{"formula": "Mg4NiCu", "sg": "P4/mcc", "xc": "MACE-MPA-0 (machine-learned potential)", "elastic constant C44 [GPa]": 26.17, "Poisson's ratio (Hill average)": 0.319, "longitudinal speed of sound in a polycrystal [km/s]": 4.941, "transverse speed of sound in a polycrystal [km/s]": 2.546, "elastic Debye temperature [K]": 324.8}
{"formula": "Ti8C3N2", "sg": "C2/m", "case": "(110) facet, 5.1 Å thick", "xc": "r2SCAN", "work function [eV]": 3.45}
{"formula": "MgCd5Hg2Se8", "sg": "Cm", "xc": "WC", "remark": "doubtful: the gap is so narrow that the bands may be inverted", "hole mass (harmonic mean over directions) [m_e]": 0.087}
{"formula": "alpha′-Ag3In", "sg": "Pm-3m", "xc": "r2SCAN", "density of states within about 0.4 eV of the Fermi level [states/eV per atom]": 0.284}
{"formula": "ordered PbSe0.5Te0.5", "sg": "P2/m", "case": "(110) facet, 7.7 Å thick", "xc": "HSE12", "ionization energy [eV]": 5.34}
{"formula": "Pt2Sn3", "sg": "R-3c", "case": "(11-20) facet, 10.2 Å thick", "xc": "MACE-MPA-0 (machine-learned potential)", "surface energy [J/m²]": 0.80}
{"formula": "Ti12ZnGa3", "sg": "P4/mmm", "case": "Ge atom occupying a Ga lattice site (Ge(Ga)) (site 2 of 2), substitution level 1/6", "xc": "HSE06", "density of states within about 0.4 eV of the Fermi level [states/eV per atom]": 0.780}
{"formula": "ScNi4Au", "sg": "F-43m", "xc": "r2SCAN", "Poisson's ratio (Hill average)": 0.293, "longitudinal speed of sound in a polycrystal [km/s]": 5.401, "transverse speed of sound in a polycrystal [km/s]": 2.924, "elastic Debye temperature [K]": 414.9}
{"formula": "PtSeTe", "sg": "P3m1", "case": "neutral Se vacancy (V(Se)) (site 4 of 5), 45-site supercell, all Δμ = 0 relative to the elemental phases", "xc": "r2SCAN", "remark": "doubtful: it includes the strain energy of another functional's geometry", "formation energy [eV]": 1.59}
{"formula": "AuIn2Sn2Sb", "sg": "R-3m", "xc": "TM", "remark": "doubtful: it includes the strain energy of another functional's geometry", "formation energy [eV per atom]": -0.05}
{"formula": "MgHg3Te4", "sg": "R3m", "case": "(11-20) surface, 9.2 Å film", "xc": "PBEsol", "electron affinity [eV]": 4.17}
{"formula": "SrZn", "sg": "Pnma", "case": "(001) surface, 9.3 Å film", "xc": "r2SCAN", "computed band gap [eV]": 0.00}
{"formula": "Au3Ag2Sn2", "sg": "C2/m", "case": "(110) surface, 7.6 Å film", "xc": "r2SCAN", "remark": "doubtful: it includes the strain energy of another functional's geometry", "surface energy [J/m²]": 0.51}
{"formula": "Sr2TiO3F2", "sg": "P4/nmm", "case": "vanadium atom occupying a Ti lattice site, x_V = 12.5%", "xc": "r2SCAN+D3(BJ)", "net spin moment of the cell [μB]": 1, "largest spin moment on one atom [μB]": 0.737}
{"formula": "ZnIrF6", "sg": "R-3", "xc": "r2SCAN+rVV10", "largest spin moment on one atom [μB]": 0.602}
{"formula": "AlH3", "sg": "Cmcm", "case": "neutral H vacancy (site 4 of 4), 72-atom cell", "lab value": "undoped AlH3 (R-3c): optical gap 3.72 eV (powder, UV-vis diffuse reflectance absorption edge)", "xc": "vdW-DF", "computed widest gap near the Fermi level [eV]": 1.686, "computed gap between filled and empty levels [eV]": 0.989}
{"formula": "ordered Ta0.5Nb0.5W0.5Mo0.5", "case": "slab cut parallel to the (110) plane, around 9 angstroms thick, outermost molybdenum swapped out for ruthenium", "xc": "r2SCAN", "work function [eV]": 4.51}
{"formula": "HfV6P4", "sg": "P-6m2", "case": "neutral vanadium vacancy (Vac(V)) (11-fold site), simulation box of 33 atoms", "xc": "r2SCAN", "mean outward shift of the defect site's first shell of neighbours [Å]": -0.011, "largest shift of a host atom [Å]": 0.123}
{"formula": "ScMoO2", "sg": "R-3m", "case": "(11-20) surface, 9.1 Å film", "xc": "HSE06", "remark": "doubtful: a missing or small moment may come from starting with too little spin, or none", "work function [eV]": 2.30}
{"formula": "TiSi2-type RuAl2", "case": "Te atom occupying a Ru lattice site (Te(Ru)), substitution level 1/8", "xc": "HSE06", "remark": "doubtful: it includes the strain energy of another functional's geometry", "substitution energy [eV]": 6.99}
{"formula": "MgPd6Zn5", "sg": "Cmmm", "case": "(010) facet, 18.4 Å thick", "xc": "r2SCAN", "density of states within about 0.2 eV of the Fermi level [states/eV per atom]": 0.309}
{"formula": "ZrSb", "sg": "Cmcm", "xc": "r2SCAN", "lattice constant a [Å]": 3.844, "lattice constant b [Å]": 10.49, "lattice constant c [Å]": 14.14, "density [g/cm³]": 7.445, "mean distance to the nearest neighbour [Å]": 2.897, "shortest distance between two atoms [Å]": 2.848}
{"formula": "In2Ir2O7", "sg": "Fd-3m", "xc": "HSE06", "density of states within about 0.4 eV of the Fermi level [states/eV per atom]": 0.452}
{"formula": "Pt7Cu4", "sg": "P-1", "xc": "PBEsol", "lowest optical phonon at the zone centre (negative if imaginary) [cm⁻¹]": 65.80}
{"formula": "Ta6WC7", "sg": "C2/m", "case": "neutral W vacancy, 56-atom cell", "xc": "r2SCAN+SOC", "density of states within about 0.4 eV of the Fermi level [states/eV per atom]": 0.292}
{"formula": "Hf2WSi2", "sg": "P4/mbm", "case": "(100) facet, 9.9 Å thick", "xc": "PBEsol", "density of states within about 0.2 eV of the Fermi level [states/eV per atom]": 0.700}
{"formula": "Mg3Nb6O11", "sg": "P-3m1", "case": "Mo substituting for Nb, 1 in 12", "xc": "HSE06", "computed widest gap near the Fermi level [eV]": 1.014, "computed gap between filled and empty levels [eV]": 1.014, "net spin moment of the cell [μB]": 1, "largest spin moment on one atom [μB]": 0.683}
{"formula": "NbCuSn", "sg": "Pnma", "case": "(010) surface, 7.8 Å film", "xc": "PBEsol", "work function [eV]": 4.28}
{"formula": "Ti5TaIn4", "sg": "P4/mmm", "case": "(110) facet, 8.3 Å thick", "xc": "HSE06", "computed band gap [eV]": 0.00}
{"formula": "BaSrSe2O6", "sg": "R-3", "case": "neutral H interstitial, 30-atom cell, from the pure elements", "xc": "PBEsol", "formation energy [eV]": 0.48}
{"formula": "ordered Na0.5Li0.5RuO3", "sg": "C2", "xc": "PBEsol", "remark": "doubtful: the cell and its end members may not have kept one structure", "energy of mixing from LiRuO3 and NaRuO3 in the C2/m structure [meV/atom]": 21.26}
{"formula": "MgZn2", "sg": "C2/c", "lab value": "MgZn2 (η', distorted Ni2In (B8_2) type, P21/m): density 4.34 g/cm³ (density from lattice constants, precipitate in Al-Zn-Mg alloy, electron diffraction)", "xc": "r2SCAN", "lattice constant a [Å]": 8.474, "lattice constant b [Å]": 4.743, "lattice constant c [Å]": 5.761, "density [g/cm³]": 5.282, "mean distance to the nearest neighbour [Å]": 2.721, "β of the conventional cell [°]": 122.6}